DFT results

According to HSE06, K2Ba3S6 (space group Pmm2) has a theoretical least direct gap of 2.61 eV.
According to HSE06, RbZn4As3 (space group P4/mmm) has a theoretical least direct gap of 0.72 eV. As measured, it has a band gap of 0.58 eV (polycrystal, Arrhenius fit of intrinsic resistivity above 595 K).